r2SCAN meta-GGA predicts that Nb2Sn (I4/mmm) has a unit-cell edge length a of 3.550 Å, a cell parameter along the c axis of 9.109 Å, a D$_{calc}$ of 8.812 g/cm^3 and an average nearest-neighbour interatomic distance of 2.902 Å.
DFT (PBEsol) predicts that β-calcium nitride has a unit-cell edge length a of 6.123 Å, a cell parameter along the c axis of 16.45 Å, a D$_{calc}$ of 2.765 g/cm^3 and an average nearest-neighbour interatomic distance of 2.391 Å. In the lab, Ca3N2 (R-3c) shows a = 6.199, c = 16.63 Å. In the lab, Ca3N2 (Ia-3) shows a density of 2.63 g/cm³ (given as specific gravity).
r2SCAN meta-GGA gives rhombohedral PtNi$_{2}$In$_{4}$ (R$\bar{3}$m, #166) (ε_[0001] = -1.5%, uniaxial) a unit-cell edge length a of 4.184 Å, a cell parameter along the c axis of 26.64 Å, a D$_{calc}$ of 9.518 g/cm^3, an average nearest-neighbour interatomic distance of 2.619 Å, a shortest Pt nearest-neighbour distance of 2.570 Å and a maximum distance from Pt to its first-shell neighbors of 2.775 Å.
r2SCAN meta-GGA gives monoclinic Ag$_{2}$ZnSiO$_{4}$ (Pc, #7) (+1.5% isotropic strain within the (010) plane) a unit-cell edge length a of 5.556 Å, a cell parameter along the b axis of 5.332 Å, a cell parameter along the c axis of 8.914 Å, a D$_{calc}$ of 5.919 g/cm^3, an average nearest-neighbour interatomic distance of 1.859 Å and a shortest Ag nearest-neighbour distance of 2.336 Å. Experimentally, Ag2ZnSiO4 (Pc) has a = 5.42 Å (powder X-ray diffraction, on the paper's own axes).
HSE06 hybrid DFT predicts that Ge (P43212) has a unit-cell edge length a of 5.928 Å, a cell parameter along the c axis of 7.062 Å, a D$_{calc}$ of 5.831 g/cm^3, an average nearest-neighbour interatomic distance of 2.481 Å, a shortest Ge nearest-neighbour distance of 2.481 Å and a maximum distance from Ge to its first-shell neighbors of 2.508 Å. Experimentally, Ge (P43212) has a = 5.93, c = 6.98 Å (γ, tP12, metastable, decompressed from β-Ge) and a density of 5880 kg/m³, or 5.88 g/cm³ (γ, tP12, metastable, decompressed from high pressure).
r2SCAN meta-GGA predicts that tetragonal Ni$_{2}$Cu$_{2}$Al$_{3}$ (I4mm, #107) (+2.4% isotropic strain within the (001) plane) has a unit-cell edge length a of 2.990 Å, a cell parameter along the c axis of 19.20 Å, a D$_{calc}$ of 6.296 g/cm^3, an average nearest-neighbour interatomic distance of 2.491 Å, a shortest Al nearest-neighbour distance of 2.436 Å and a maximum distance from Al to its first-shell neighbors of 2.990 Å.
HSE06 hybrid DFT predicts that rhombohedral Y$_{6}$WO$_{12}$ (R$\bar{3}$, #148) (ε_[0001] = -1%, uniaxial) has a unit-cell edge length a of 9.769 Å, a cell parameter along the c axis of 9.214 Å, a D$_{calc}$ of 5.948 g/cm^3, an average nearest-neighbour interatomic distance of 2.088 Å, a shortest Y nearest-neighbour distance of 2.181 Å and a maximum distance from Y to its first-shell neighbors of 2.697 Å. In the lab, unstrained Y6WO12 (Fm-3m) shows a density of 6000 kg/m³. In the lab, unstrained Y6WO12 (R-3) shows a = 9.751, c = 9.309 Å (diffraction).
rVV10 predicts that monoclinic SiMnSe$_{4}$ (C2/m, #12) (-0.5% isotropic strain within the (100) plane) has a unit-cell edge length a of 13.25 Å, a cell parameter along the b axis of 3.535 Å, a cell parameter along the c axis of 6.225 Å, a D$_{calc}$ of 5.136 g/cm^3, an average nearest-neighbour interatomic distance of 2.492 Å and a shortest Se nearest-neighbour distance of 2.491 Å.